First-principles data

orthorhombic TiOCl (titanium(III) oxychloride) in Pmmn was studied in optB86b-vdW, Reuss's bound, as under hydrostatic pressure, where its bulk modulus equals 28 GPa. Measurements on TiOCl (Pmmn) find a bulk modulus of 31 GPa (orthorhombic layered oxyhalide, ambient-pressure phase, 300 K, synchrotron x-ray powder diffraction).

Within LDA, Reuss's bound, as under hydrostatic pressure, ferroelectric sodium nitrite is found to have a bulk modulus of 33 GPa. Experiment gives it a bulk modulus of 21.9 GPa (single crystal, X-ray diffraction in a diamond anvil cell).

Within vdW-DF-cx, AlB2-type scandium diboride in P6/mmm is found to have a bulk modulus of 196 GPa. In experiments on ScB2 (P6/mmm), the bulk modulus is 196 GPa (powder, high-pressure X-ray diffraction).

Within vdW-DF2, monoclinic copper germanium sulfide in Cc is found to have a bulk modulus of 55 GPa.

Within r2SCAN+U, Reuss's bound at 300 K, ilmenite (ferrous titanate) is found to have a bulk modulus of 174 GPa. As measured, it has a bulk modulus of 177 GPa (ilmenite, isothermal, K' fixed at 4, high-pressure X-ray diffraction).

antifluorite sodium sulphide in Fm-3m was studied in vdW-DF3-opt2, where its bulk modulus equals 30 GPa. In experiments on it, the bulk modulus is 49.4 GPa (antifluorite, isothermal, literature value used as model input).

Au in Fm-3m was studied in hybrid DFT (HSE06), where its bulk modulus equals 148 GPa. When Au (Fm-3m) is measured, the bulk modulus is 180 GPa (fcc).

Within DFT (r2SCAN), BeTe in F-43m is found to have a bulk modulus of 59 GPa. In the lab, it shows a bulk modulus of 66.8 GPa (zinc blende (B3), powder, 300 K).

Within B3LYP, cubic titanium monocarbide is found to have a bulk modulus of 259 GPa. In experiments on it, the bulk modulus is 254 GPa.

NZP-type RbTi2(PO4)3 was studied in revPBE, where its bulk modulus equals 108 GPa. As measured, RbTi2(PO4)3 (R-3c) has a bulk modulus of 104 GPa (R-3c, single crystal, high-pressure single-crystal XRD).

Within r2SCAN+D3, BaMnF4 in Cmc21 is found to have a bulk modulus of 58 GPa.

orthorhombic PbFeO(BO3) in Pnma was studied in RPBE, where its bulk modulus equals 43 GPa.

Within revPBE+D3, orthorhombic CaSnO3 (calcium tin oxide) in Pnma is found to have a bulk modulus of 147 GPa. In experiments on it, the bulk modulus is 163 GPa (GdFeO3-type perovskite, isothermal, from high-pressure compression).

cubic Bi12TiO20 in I23 was studied in DFT (PBEsol), where its bulk modulus equals 60 GPa.

B2 cesium chloride was studied in revPBE+D3, where its bulk modulus equals 14 GPa. In the lab, CsCl (Pm-3m) shows a bulk modulus of 18.2 GPa (CsCl type).

Within AM05, cubic BaB6 (barium hexaboride) in Pm-3m is found to have a bulk modulus of 150 GPa.

rhombohedral antimony in R-3m was studied in HSE06+D3, where its bulk modulus equals 51 GPa. Measurements on it find a bulk modulus of 38.3 GPa (298 K, isothermal).

barite (barium sulfate) was studied in vdW-DF-cx, where its bulk modulus equals 58 GPa. In the lab, BaSO4 (Pnma) shows a bulk modulus of 53 GPa (barite).

Within hybrid DFT (HSE06), strontianite (strontium carbonate) is found to have a bulk modulus of 61 GPa. Measurements on SrCO3 (Pnma) find a bulk modulus of 62 GPa (powder, high-pressure X-ray diffraction).

alpha-tantalum metal was studied in LAK, where its bulk modulus equals 194 GPa. When it is measured, the bulk modulus is 200 GPa.

NbIr in P4/mmm was studied in r2SCAN+D3, where its bulk modulus equals 285 GPa. When it is measured, the bulk modulus is 301 GPa (CuAu type).

B32 LiIn was studied in r2SCAN+D3, where its bulk modulus equals 43 GPa. In experiments on it, the bulk modulus is 39 GPa (NaTl type).

Within B3LYP, rock salt zirconium mononitride in Fm-3m is found to have a bulk modulus of 256 GPa. In experiments on ZrN (Fm-3m), the bulk modulus is 216 GPa (single crystal, from measured single-crystal elastic constants).

Within DFT (PBE), scheelite-type barium molybdate is found to have a bulk modulus of 55 GPa. In the lab, BaMoO4 (I41/a) shows a bulk modulus of 56 GPa (scheelite, high-pressure synchrotron powder X-ray diffraction).

Within DFT-LDA, NiCr2O4 in Fd-3m is found to have a bulk modulus of 218 GPa. In experiments on NiCr2O4 (I41/amd), the bulk modulus is 183 GPa (powder, 300 K, synchrotron XRD in helium-loaded diamond-anvil cell).

Within RPBE, forsterite (Mg2SiO4) in Pnma is found to have a bulk modulus of 109 GPa. In experiments on it, the bulk modulus is 129 GPa (olivine, adiabatic).

spinel cadmium chromium selenide was studied in revTPSS, where its bulk modulus equals 71 GPa. Experimentally, CdCr2Se4 (Fd-3m) has a bulk modulus of 81 GPa (powder, 300 K, synchrotron XRD in helium).

layered LCO in R-3m was studied in r2SCAN0, where its bulk modulus equals 177 GPa. Measurements on LiCoO2 (R-3m) find a bulk modulus of 149.2 GPa.

α-tungsten disilicide was studied in AM05, where its bulk modulus equals 240 GPa. Measurements on it find a bulk modulus of 222 GPa.

Within RPBE, Reuss's bound, as under hydrostatic pressure, tetragonal HoPO4 (holmium orthophosphate) in I41/amd is found to have a bulk modulus of 114 GPa. Measurements on it find a bulk modulus of 152 GPa (zircon, single crystal, 300 K, high-pressure single-crystal XRD).

Within DFT (PBE), zinc blende cadmium sulphide is found to have a bulk modulus of 53 GPa. Measurements on CdS (greenockite, P63mc) find a bulk modulus of 62.7 GPa (single crystal, 298 K, adiabatic).

wurtzite ZnO in P63mc was studied in MS2, where its bulk modulus equals 153 GPa. Experimentally, ZnO (P63mc) has a bulk modulus of 143.5 GPa (zincite, single crystal, 298 K, adiabatic).